Within r²SCAN, PbGe3 in P63mc is found to have a computed electronic band gap of 0.0 eV.
GeSi3O8 in C2 was studied in mBJ, where its orientationally averaged effective hole mass (harmonic average) equals 3.528 mₑ.
cubic AgRu₃ in Pm3̄m, cubic (using the Ru₃Rh cell parameters) was studied in PBE+D3(BJ), where its magnetic moment equals 0.4 Bohr magnetons per atom.
Within PBE, CuSbF4 in R-3m is found to have a ΔHf of -1.7 eV per atom.
trigonal CdHg₄S₅ in P3m1, trigonal was studied in PET-OMat-S (machine-learned potential), where its polycrystalline shear modulus in the Voigt-Reuss-Hill approximation equals 16.10 GPa, its Young's modulus E in the Hill approximation equals 43.65 GPa, its c11 equals 72.32 GPa, its c12 equals 42.20 GPa, its c13 equals 35.48 GPa and its c33 equals 84.32 GPa.
cubic La₂ScBiO₆ in Fm3̄m, cubic was studied in r²SCAN, where its V/N equals 15 Å³/atom.
Experiment gives InP (F-43m) a shear modulus of 34.3 GPa (isotropic average of measured elastic constants), a Young's modulus of 89 GPa, a Poisson's ratio of 0.36, a nanoindentation hardness of 6.41 GPa and a longitudinal speed of sound of 5.16 km/s. wurtzite InP was studied in Vashishta (force field), where its polycrystalline shear modulus in the Voigt-Reuss-Hill approximation equals 31.86 GPa, its Young's modulus E in the Hill approximation equals 82.63 GPa, its relative energy vs. the sphalerite-type polymorph equals 3.97 meV/atom, its VRH Poisson's ratio equals 0.297, its Vickers hardness predicted by an empirical model equals 4.811 GPa and its longitudinal sound speed in the polycrystalline material equals 4.851 km s⁻¹.
Within rev-vdW-DF2, Pb2SSe in Amm2 (remark: without LO-TO splitting) is found to have a highest phonon wavenumber at q = 0 (without LO–TO splitting) of 204 cm-1.